CeIr2Sn2 (space group P4/nmm) | r2SCAN meta-GGA | formation energy from the elements: -0.63 eV per atom
matlockite-type bismuth oxyiodide | optB86b-vdW | crystal density: 7.89 g/cc | E<sub>compound</sub> − E<sub>competing</sub> phases: -57 meV atom⁻¹ [expt.: density = 7.922 g/cm³]
NaVMoCl6 (space group P312) | DFT (PBE) | formation energy from the elements: -1.25 eV per atom
SnSrBa<sub>2</sub>Se<sub>4</sub> (space group R-3m) | r2SCAN+rVV10 | crystal density: 5.10 g/cc | E<sub>compound</sub> − E<sub>competing</sub> phases: 64 meV atom⁻¹ | energy of cohesion: 4.45 eV per atom
B-type aluminum metaphosphate | DD-r2SCANH | computed energy band gap: 11.03 eV
Mn<sub>2</sub>AsCl (space group P-3m1) | r2SCAN+U+rVV10 | average volume per atom: 23.8 Å^3/atom
K2TiAt6 (space group P21/c), no spin | r2SCAN+rVV10 | crystal density: 6.18 g/cc
FeMn<sub>2</sub>Se<sub>4</sub> (space group I-42m) | r2SCAN meta-GGA | average volume per atom: 24.5 Å^3/atom
inverse spinel NiFe2O4 (space group Imma) | r2SCAN meta-GGA | formation energy from the elements: -1.58 eV per atom [expt.: NiFe2O4 (alloy, Fd-3m): formation enthalpy = -1071 kJ/mol (298.15 K, assessed experimental thermochemistry)]
AgK<sub>2</sub>AsSe<sub>4</sub> (space group I-42m) | r2SCAN+rVV10 | average volume per atom: 26.9 Å^3/atom
Be<sub>2</sub>Ta<sub>2</sub>Ti (space group P4/mbm) | r2SCAN meta-GGA | modulus of elasticity in shear: 95.6 GPa | elastic modulus (E): 241 GPa
AuPtLa (space group C2/m) | DFT (PBE) | average volume per atom: 23.2 Å^3/atom
Au<sub>7</sub>Rb<sub>2</sub> (space group P-3m1) | r2SCAN meta-GGA | net spin moment: 0.00 μ_B/atom
Na5LiSb2 (space group Pmmn) | r2SCAN meta-GGA | computed lowest direct bandgap: 1.07 eV
Ag<sub>4</sub>CuMg<sub>4</sub>Gd (space group P4/m) | r2SCAN meta-GGA | largest atom-resolved magnetic moment: 7.39 μ_B | μ_0M_s: 0.49 T | modulus of the electron spin polarization P(E<sub>F</sub>): 7 % | energy of the lowest non-ferromagnetic order relative to the ferromagnetic state: 17 meV per magnetic atom
Cr<sub>4</sub>Cs<sub>3</sub>O<sub>12</sub> (space group R3) | r2SCAN meta-GGA (remark: the magnetic order is undecided) | largest atom-resolved magnetic moment: 2.28 μ_B | μ_0M_s: 0.09 T
Fe<sub>3</sub>Sr<sub>2</sub>O<sub>4</sub>Cl<sub>2</sub> (space group I4/mmm), transition: Curie | PBE+U linear response | θ<sub>CW</sub> (linear response): -296 K
monoclinic silicon arsenide (space group C2/m) | r2SCAN+rVV10 | formation energy from the elements: -0.11 eV per atom
HfRe (space group Pm-3m) | r2SCAN meta-GGA | formation energy from the elements: -0.34 eV per atom
Al<sub>3</sub>Li (space group P6<sub>3</sub>/mmc) | r2SCAN meta-GGA | formation energy from the elements: -0.06 eV per atom
ZrB<sub>2</sub> (zirconium diboride) (space group I4<sub>1</sub>/amd) | DFT (PBE) | average volume per atom: 10.3 Å^3/atom [expt.: ZrB2 (P6/mmm): volume = 10.18 Å³/atom (diffraction)]
PtBiTe (space group P3m1) | r2SCAN meta-GGA | net spin moment: 0.00 μ_B/atom
AuAgSe (space group Imma) | HSE06 hybrid DFT | formation energy from the elements: -0.08 eV per atom
Fe<sub>2</sub>Mn<sub>3</sub>Se<sub>6</sub> (space group P-3m1) | r2SCAN meta-GGA | crystal density: 5.09 g/cc | energy of cohesion: 3.76 eV per atom | density of states at the Fermi level: 0.165 per eV per atom